When In1 S2 Sc1 in P2 is calculated with HSE06, the computed minimum vertical band gap is 0.312 eV. We ran HSE06 on O5 Sc2 Sr2 in Pbam (at 6 GPa) and found that its computed minimum vertical band gap is 4.444 eV. When Al5 P4 Sb1 in R3m (+0.75% uniaxial strain along [0001]) is calculated with HSE06, the computed minimum vertical band gap is 1.469 eV, the total energy per atom referenced to zero strain is 0.536 meV atom⁻¹ and the uniaxial stress (tension positive) is 1.108 GPa. We ran HSE06+D3 on CdI2-type SiS₂ in P3̄m1 and found that its computed minimum vertical band gap is 2.919 eV and its hole eff. mass (directional harmonic avg.) is 0.457 m₀. We ran TASK on orthorhombic InS and found that its computed minimum vertical band gap is 2.507 eV. Experiment gives InS (Pnnm) a smallest direct gap of 2.58 eV (orthorhombic, single crystal, 10 K, optical absorption). When C₆H₆BrN in P2₁/m (at 1.5 GPa) is calculated with RS-DDH, the computed minimum vertical band gap is 6.030 eV. When Au1 Cu1 I6 K2 in I4/mmm is calculated with LDA, the computed minimum vertical band gap is 0.906 eV. When Cu4 P3 S4 in P1̄ (-0.8% biaxial strain in the (001) plane) is calculated with HSE06, the computed minimum vertical band gap is 2.249 eV. We ran HSE06 on tetragonal Bi₄Ti₃O₁₂ (at 7.5 GPa) and found that its computed minimum vertical band gap is 3.890 eV. We ran HSE06@PBE on Al1 As3 In2 in Imm2 and found that its computed minimum vertical band gap is 0.999 eV. We ran HSE06+D3 on C₂₆H₁₀F₂N₄S₂ in P1̄ (at 2 GPa) and found that its computed minimum vertical band gap is 0.972 eV. We ran rMS-RPBEl on Fe1 P4 Ru1 in P2/m (remark: doubtful: the k-points may have missed a band edge, or a crossing of bands) and found that its computed minimum vertical band gap is 0.938 eV. When tetragonal BiOBr in P4/nmm (-4.5% biaxial strain in the (001) plane) is calculated with GW (G0W0@PBE), the computed minimum vertical band gap is 4.499 eV and the median of the energy distribution of optical transitions is 7.335 eV. Experimentally, unstrained BiOBr (P4/nmm) has a smallest direct gap of 3.0 eV (293 K, optical absorption). When Li2O in Pnma (+1.5% biaxial strain in the (100) plane) is calculated with AM05, the computed minimum vertical band gap is 5.436 eV. When I1 O6 Sr1 Tl1 in P312 (-3% uniaxial strain along [1-100]) is calculated with LAK, the computed minimum vertical band gap is 2.490 eV. We ran r2SCANh on C₆H₁₁NO₂ in P1̄ (+0.5% uniaxial strain along [010]) (remark: doubtful: a label or description may not fit the structure that was computed) and found that its computed minimum vertical band gap is 6.274 eV.